Computed values

## IrCu2 [I4/mmm], -1% biaxial strain in the (110) plane
DFT (PBEsol) results
lattice constant a: 2.636 Å
lattice constant c: 10.58 Å
density: 14.43 g/cm³
mean distance to the nearest neighbour: 2.518 Å
shortest distance from Cu to its first shell of neighbours: 2.483 Å
longest distance from Cu to its first shell of neighbours: 2.636 Å

## ordered In₀.₅Al₀.₅As₀.₅P₀.₅ [Pmm2], on the lattice of InGaAsP
HSE06 hybrid DFT results
calculated smallest direct gap: 1.909 eV

## PtSn₃S₈ [R3̄m], -0.8% biaxial strain in the (0001) plane
PET-OMAD-S (machine-learned potential) results
remark: without LO-TO splitting
highest zone-center phonon frequency: 322 cm⁻¹

## Al₂GaAs₃ [P3m1], -0.8% uniaxial strain along [1-100]
GW (G0W0@PBE) results
calculated band gap: 1.8 eV

## Be₃Na₂S₄ [P6̄m2], +1.2% biaxial strain in the (0001) plane
DFT (PBEsol) results
energy relative to the unstrained cell: 2.546 meV/atom
mean in-plane stress, positive in tension: 1.812 GPa

## PtSe₂, 2D sheet
RPBE results
ionization potential: 5.6 eV

## ordered Hf₀.₃₇₅Zr₀.₆₂₅N [P3m1]
r2SCAN meta-GGA results
lattice constant a: 3.166 Å
lattice constant c: 21.85 Å
density: 9.661 g/cm³
mean distance to the nearest neighbour: 2.274 Å

## B-Ta2O5 [C2/c], at 4 GPa
vdW-DF-cx results
volume: 12 Å³ per atom
measured: Ta2O5 (Pmmm) at ambient pressure: volume 12.73 Å³/atom (diffraction)

## V₂PtP₂Br₂ [C2/m], +1% uniaxial strain along [100]
DFT (PBE) results
volume: 19 Å³ per atom

## Ni₄ScNaSi₂ [P6̄m2]
DFT (PBEsol) results
density: 4.980 g/cm³
mean distance to the nearest neighbour: 2.421 Å
lattice constant a: 3.907 Å
lattice constant c: 9.052 Å
mean distance from the Sc site to its 14 nearest neighbours: 2.836 Å

## SnGeO4 [Cmmm]
GW (G0W0@PBEsol) results
calculated smallest direct gap: 2.673 eV

## GeHf₂N₄ [Pm]
optB88-vdW results
formation energy: -1.3 eV per atom

## ω-Ta
PET-OMat-S (machine-learned potential) results
lowest optical phonon at the zone centre (negative if imaginary): -102.7 cm⁻¹

## AlBN2 [R3m], -1% biaxial strain in the (0001) plane
r2SCAN meta-GGA results
mean electron effective mass: 0.42 electron masses

## SiC [P6̄m2], +2% uniaxial strain along [1-100]
r²SCAN+rVV10 results
remark: without LO-TO splitting
highest zone-center phonon frequency: 1000 cm⁻¹
measured: unstrained SiC (3C (zinc blende), F-43m): highest zone-centre phonon 797.5 cm⁻¹ (292 K, FTIR reflectance)

## MnCoKAs₂ [I4̄m2]
DFT (PBEsol) results
formation energy: -0.4 eV per atom

## Ba2ZnMoO6 [Fm-3m]
r2SCAN meta-GGA results
lowest optical phonon at the zone centre (negative if imaginary): 119.7 cm⁻¹
mean electronic relative permittivity: 4.923
long-wavelength refractive index (mean over directions): 2.219
birefringence (extraordinary less ordinary index): 0.000

## GeSi₂N₄ [P2₁/m], +0.8% uniaxial strain along [010]
DFT (PBEsol) results
energy relative to the unstrained cell: 0.938 meV/atom
uniaxial stress, positive in tension: 3.516 GPa

## Sr2TiSnO6 [P4/m], on the lattice of Sr2HfSnO6
DFT (PBEsol) results
hole mass (harmonic mean over directions): 1.130 m_e

## W₄Co₄Si₇ [I4/mmm]
DFT (PBE) results
lattice constant a: 12.34 Å
lattice constant c: 4.923 Å

## ordered Ga₀.₇₅Al₀.₂₅Sb [Cc]
PET-OMAD-S (machine-learned potential) results
formation energy: -0.1 eV per atom

## ordered In₀.₂₅Ga₀.₇₅Te₀.₂₅Se₀.₇₅ [P3m1], at 1.5 GPa
DFT-LDA results
volume: 25 Å³ per atom

## Heusler GaFeCo₂
DFT (PBEsol) results
bulk modulus: 216 GPa

## BiAlS3 [R3c]
DFT (PBEsol) results
volume: 21 Å³ per atom

## WO [Pm3̄m]
r2SCAN meta-GGA results
density of states within about 0.2 eV of the Fermi level: 0.782 states/eV per atom
shear modulus (Hill average): 118.9 GPa
Young's modulus (Hill average): 317.9 GPa
elastic constant C11: 579.2 GPa
elastic constant C12: 198.7 GPa
elastic constant C44: 85.94 GPa

## In₃Ni₂ [P3̄m1], -2% biaxial strain in the (0001) plane
DFT (PBE) results
remark: doubtful
energy relative to the unstrained cell: 8.957 meV/atom

## ordered Zr₀.₂₅Ti₀.₇₅Si₀.₅Ge₀.₅ [Pmm2]
BLYP results
density of states within about 0.2 eV of the Fermi level: 0.487 states/eV per atom

## ordered RuGe₀.₇₅Si₀.₂₅ [R3], -2% biaxial strain in the (11-20) plane
DFT (PBE) results
volume: 14 Å³ per atom

## Mn₇SbO₁₂ [Cm]
PBE+U results
net magnetic moment: 1.4 μB per atom

## VMoS5 [I4mm]
DFT (PBE) results
formation energy: -0.2 eV per atom

## ordered Ba₀.₅Ca₀.₅ZrO₃ [Cmmm]
DFT (PBE) results
calculated smallest direct gap: 3.339 eV

## rutile TiO₂ [P4₂/mnm], +1.5% uniaxial strain along [001], other dimensions held
revPBE results
calculated band gap: 1.9 eV
measured: unstrained TiO2 (rutile, P42/mnm): band gap 3.0 eV (bulk)